DFT results

Hf3Ba4O10 (No. 139) by r2SCAN → calculated direct gap Eg,dir 4.332 eV
Zn3MgPb2S6 (No. 6), at the lattice parameters of Cd2MgZn3S6 by PBE0-1/3 → calculated direct gap Eg,dir 3.208 eV
C7H8Se (P21) by HSE06+D3 → calculated direct gap Eg,dir 4.416 eV, hole conductivity effective mass (directional harmonic mean) 3.556 m_e
LiTlTiF6 (P312), -1.5% biaxial strain in the (0001) plane by DD-r2SCANH → calculated direct gap Eg,dir 7.388 eV
paraelectric NbLiO3 (No. 167) by PBEsol → calculated direct gap Eg,dir 2.654 eV [experiment: NbLiO3 (R3c): smallest direct gap = 4.3 eV (single crystal, 298 K, direct transition)]
Zn3Cd3Se5Te (No. 156), (0001) plane strained biaxially by -0.8% by M05-2X → calculated direct gap Eg,dir 3.765 eV
PbGeBr4 (No. 5) by LDA (remark: doubtful) → calculated direct gap Eg,dir 2.050 eV
In7P3As3Sb (Imm2) by evGW@r2SCAN → calculated direct gap Eg,dir 0.610 eV
KBiHf2O6 (R3) by HSE06 → calculated direct gap Eg,dir 5.063 eV, arithmetic mean of the Voigt and Reuss shear moduli 77.39 GPa, Hill Young's modulus EH 185.5 GPa, second-order elastic constant C11 226.6 GPa, second-order elastic constant C12 67.66 GPa, second-order elastic constant C13 42.22 GPa
Au3AlO6 (No. 12), ε_[010] = +0.5%, uniaxial by HSE06 → calculated direct gap Eg,dir 2.699 eV, ΔE vs. the undeformed cell 0.235 meV atom⁻¹, uniaxial normal stress (compression negative) 1.306 GPa
Sn4HfSe10 (No. 164), (0001) plane strained biaxially by +0.5% by r2SCAN+D3(BJ) → calculated direct gap Eg,dir 1.255 eV
ilmenite-type ZnTiO3 (R-3), +1% uniaxial strain along [0001] by DD-RSH-CAM → calculated direct gap Eg,dir 6.002 eV [experiment: unstrained ZnTiO3 (R-3): band gap = 3.06 eV]
rhombohedral Bi2Se3, ε_[1-100] = +3%, uniaxial by rMGGAC → calculated direct gap Eg,dir 0.986 eV [experiment: unstrained Bi2Se3 (tetradymite type, R-3m): band gap = 0.28 eV]
CTe2 (No. 60), (001) plane strained biaxially by -1.6% by HSEsol → calculated direct gap Eg,dir 1.423 eV, hole conductivity effective mass (directional harmonic mean) 0.429 m_e
PtZr3S6Se2 (R-3m) by HSE06 → calculated direct gap Eg,dir 1.164 eV, hole conductivity effective mass (directional harmonic mean) 0.515 m_e
NiRuWSi3 (No. 160) by HSE06 → calculated direct gap Eg,dir 0.723 eV
Pt2ZrS4Se2 (No. 156) by HSE06 → calculated direct gap Eg,dir 1.633 eV, median optical transition energy 3.355 eV
CFN (No. 44), pressure: 2 GPa by B1WC → calculated direct gap Eg,dir 7.554 eV
PbMgS2 (No. 26) by SCAN → calculated direct gap Eg,dir 2.572 eV
beta-cristobalite SiO2 (No. 122) by optB88-vdW → calculated direct gap Eg,dir 5.643 eV [experiment: SiO2 (P42/mnm): optical gap = 8.75 eV (single crystal, 290 K, optical absorption threshold)]
C2H12Ga2N2 (P21/c), at 4 GPa by HSE06+D3(BJ) → calculated direct gap Eg,dir 5.801 eV, hole conductivity effective mass (directional harmonic mean) 1.563 m_e
ZrSiC2 (P3m1), +0.75% biaxial strain in the (0001) plane by HSE06@PBE → calculated direct gap Eg,dir 1.030 eV
C17H22B10 (No. 2), pressure: 6 GPa by r2SCAN+D4 → calculated direct gap Eg,dir 1.957 eV
W4S6TeSe (P1) by LDA → calculated direct gap Eg,dir 1.465 eV
GaCuCl3Br (No. 1) by DD-PBE0 → calculated direct gap Eg,dir 4.796 eV
C23H25NO4 (No. 2) by HISS → calculated direct gap Eg,dir 2.779 eV
ordered In0.5Ga0.5Te (No. 23), pressure: 1 GPa by HSE06 → calculated direct gap Eg,dir 0.319 eV
C10H10O4S2 (No. 2), pressure: 4 GPa by DD-r2SCANH → calculated direct gap Eg,dir 5.018 eV
MgSnPbSe3 (No. 11) by optB86b-vdW → calculated direct gap Eg,dir 1.087 eV
Pb4CdTe5 (I4/mmm) by HSE06 → calculated direct gap Eg,dir 1.315 eV
Al7As3Sb4 (No. 160) by HSE06 → calculated direct gap Eg,dir 1.116 eV
ZnHg2Cd2Se5 (No. 119), ε_[001] = -2%, uniaxial by r2SCAN → calculated direct gap Eg,dir 0.319 eV